DFT results

When the (001) surface of Pd13Sn2 (space group P-1) (15.4 Å film) is calculated with PBEsol, the computed band gap is 0.00 eV.
When Ag3Hg2In3Te4Se4 (space group P2) is calculated with PBEsol, the formation energy is -0.25 eV/atom.
We ran LDA on neutral Hf_i in ordered Zr0.75Hf0.25O2 (space group No. 25) (relative to the pure elements, supercell of 24 atoms) (remark: doubtful: it includes the strain energy of another functional's geometry) and found that its formation energy is 2.00 eV.
When Cu2Sb-type manganese aluminum germanide is calculated with optPBE-vdW, the density of states within about 0.4 eV of the Fermi level is 0.543 states/eV per atom, the spin polarisation near the Fermi level is -38.54 % and the largest spin moment on one atom is 1.800 μB. As measured, MnAlGe (P4/nmm) has an ordered moment of 1.4 μB (powder, for Mn, neutron diffraction).
We ran EAM (force field) on the (110) surface of Mg2NiCu (space group Fm-3m) (8.7 Å film) and found that its surface energy is 0.51 J/m2.
When Rh8Sr3B6 (space group No. 69) is calculated with HSE06, the density of states within about 0.4 eV of the Fermi level is 0.208 states/eV per atom.
When Heusler PbPd2Sc is calculated with WC, the density of states within about 0.2 eV of the Fermi level is 0.497 states/eV per atom and the mean Fermi velocity is 5.356 10⁵ m/s.
When the MnNbAs(10-10) surface (space group No. 189) (22.3-Å-thick slab) is calculated with PBEsol (remark: not the ground state; doubtful), the density of states within about 0.2 eV of the Fermi level is 0.714 states/eV per atom, the spin polarisation near the Fermi level is -6.35 % and the largest spin moment on one atom is 2.937 μB.
When a neutral In vacancy (site 1 of 5) in In5Ga2P6As (space group R3m) (42-atom cell) is calculated with revPBE0 (remark: doubtful), the net spin moment of the cell is 1 μB and the largest spin moment on one atom is 0.085 μB.
We ran r²SCAN+D3(BJ) on H4Al2Si2O9 (space group No. 1) and found that its volume is 9.5 Å³/atom. When it is measured, the volume is 9.67 Å³/atom (2 K, diffraction).
When Na substituting for K in KAcCl4 (space group P4/mmm) (25% Na) is calculated with HSE06, the lattice constant a is 4.985 Å, the lattice constant c is 7.333 Å, the mean distance from the doped site to its 8 nearest neighbours is 3.126 Å and the change in volume per atom is -2.141 %.
When neutral N_i in Ir2SrSi2 (space group No. 139) (relative to the pure elements, supercell of 25 atoms) is calculated with r2SCAN, the formation energy is -1.76 eV.
When Co2Nb2TiHfSi4 (space group No. 8) is calculated with r2SCAN, the mean distance from Hf to its 16 nearest neighbours is 2.930 Å and the mean distance from Ti to its 16 nearest neighbours is 2.905 Å.
When Co2AgNi6Cu6 (space group Fmm2) is calculated with r2SCAN, the density of states within about 0.4 eV of the Fermi level is 0.782 states/eV per atom, the spin polarisation near the Fermi level is -61.07 %, the largest spin moment on one atom is 2.006 μB and the energy of mixing from CoNi2Cu2 and AgNi2Cu2 in the I4mm structure is 26.46 meV/atom.
When the Zn3BeSe4(100) surface (space group No. 121) (8.3-Å-thick slab) is calculated with r2SCAN, the surface energy is 1.19 J/m2.
We ran HISS+SOC on a 2D sheet of PbLa2I2 (space group No. 164) (1 ML) and found that its mean electron effective mass is 0.25 m_e.
When La2Mg6Ge3 (space group No. 189) is calculated with PBEsol, the bulk modulus is 55 GPa.
We ran r2SCAN on O substituting for F in Rb2NaTiF6 (space group Fm-3m) (1 in 24) (remark: doubtful: the cells may differ in a second way, such as a distortion that only some of them made, so their differences needn't come from the stated change) and found that its substitution energy is -0.71 eV.
When Cd3TeSe2 (space group No. 5) is calculated with MACE-MPA-0 (machine-learned potential), the volume is 28.4 Å³/atom.
When neutral Fe_Co in Co4FeCuSe8 (space group No. 119) (relative to the pure elements, supercell of 28 atoms) is calculated with HSE06 (remark: not the ground state; doubtful: it includes the strain energy of another functional's geometry), the formation energy is 0.65 eV.
When Hg_Tl in TcTl2F6 (space group No. 164) (sublattice concentration 1/6) is calculated with v2-sregTM (remark: doubtful: the average over energy may be far from the value at the Fermi level itself, and can even change the other way), the density of states within about 0.4 eV of the Fermi level is 0.924 states/eV per atom.
When Sc_Ta (site 1 of 2) in NbTa2Hf3C6 (space group No. 156) (sublattice concentration 1/6) is calculated with r2SCAN, the lattice constant a is 3.222 Å, the lattice constant c is 15.79 Å, the mean distance from the doped site to its 6 nearest neighbours is 2.292 Å and the change in volume per atom is 0.454 %.
We ran r2SCAN on a neutral S vacancy in Nb5S2 (space group P-1) (28-atom cell) and found that its density of states within about 0.4 eV of the Fermi level is 0.671 states/eV per atom.
When a neutral Si vacancy (site 2 of 3) in SrLaSi3 (space group Cmcm) (30-atom cell, from the pure elements) is calculated with r²SCAN+SOC (remark: doubtful: it includes the strain energy of another functional's geometry), the formation energy is 0.08 eV.
When Hg_Cd in CdAg2SiS4 (space group No. 31) (sublattice concentration 1/4) is calculated with PBEsol, the substitution energy is 0.90 eV.
We ran rVV10 on a 2D sheet of Bi2CaS4 (space group No. 166) (N = 2 layers) and found that its ionization energy is 6.20 eV.
We ran r2SCAN on the ZnRu4V3(11-20) surface (space group No. 166) (6.3-Å-thick slab) and found that its mean distance to the nearest neighbour is 2.492 Å, its distance between the film's outermost nuclei is 4.702 Å and its shortest distance between two atoms is 2.413 Å.
We ran PET-OMat-S (machine-learned potential) on FeSeS (space group P213) and found that its shear modulus (Hill average) is 105.5 GPa, its Young's modulus (Hill average) is 252.3 GPa, its elastic constant C11 is 330.9 GPa, its elastic constant C12 is 41.67 GPa, its elastic constant C44 is 85.32 GPa and its Poisson's ratio (Hill average) is 0.195.
We ran SevenNet-0 (machine-learned potential) on NaCrSe2 (space group R3m) and found that its volume is 21.2 Å³/atom. In the lab, NaCrSe2 (R-3m) shows a volume of 20.34 Å³/atom (4 K, diffraction).
When Hf4C2SiGe (space group No. 187) is calculated with MACE-MPA-0 (machine-learned potential), the lowest optical phonon at the zone centre (negative if imaginary) is 60.59 cm⁻¹.
When Sb_Te in RbCsTeSe (space group No. 156) (sublattice concentration 1/9) is calculated with PET-OMat-S (machine-learned potential), the substitution energy is 1.44 eV.
We ran PBEsol on NiLa2N2 (space group No. 69) and found that its density of states within about 0.4 eV of the Fermi level is 0.421 states/eV per atom, its shear modulus (Hill average) is 56.17 GPa, its Young's modulus (Hill average) is 146.1 GPa, its Poisson's ratio (Hill average) is 0.300, its longitudinal speed of sound in a polycrystal is 5.176 km/s and its transverse speed of sound in a polycrystal is 2.766 km/s.